Computed values

At the PBE0 level, FOY (#62) shows a calculated smallest direct band-gap energy E_g,dir of 7.89 eV, a calculated E_gap with SO coupling of 7.85 eV, a calculated density of 5.56 g/cm3 and a formation energy ΔE_cp relative to the most competing phases of 68 meV/atom. In the lab, FOY (R-3m) shows a band gap of 7.2 eV (powder). In the lab, FOY (rhombohedral, R-3m) shows a density of 5.23 g/cm³ (powder, X-ray density, X-ray diffraction).
At the HSE06 level, CuHfInSe3 (#63) shows a calculated smallest direct band-gap energy E_g,dir of 0.94 eV and a calculated E_gap with SO coupling of 0.94 eV.
According to HSE06, As2Sr6Te5Yb2 (#166) has a calculated smallest direct band-gap energy E_g,dir of 1.65 eV and a calculated E_gap with SO coupling of 1.09 eV.
At the r²SCAN level, Mo3O12Y2 (#60) shows a calculated smallest direct band-gap energy E_g,dir of 4.60 eV.
At the HSE06 level, BeCdTe2 (#33) shows a calculated smallest direct band-gap energy E_g,dir of 2.68 eV.
At the HSE06 level, PbTiO4 (P21/c) shows a calculated smallest direct band-gap energy E_g,dir of 2.47 eV and a calculated E_gap with SO coupling of 2.29 eV.
At the r2SCAN+rVV10 level, AlCl6Tl (#18) shows a calculated smallest direct band-gap energy E_g,dir of 1.21 eV.
At the HSE06 level, InLiMgTe3 (#9) shows a calculated smallest direct band-gap energy E_g,dir of 2.53 eV and a calculated E_gap with SO coupling of 2.19 eV.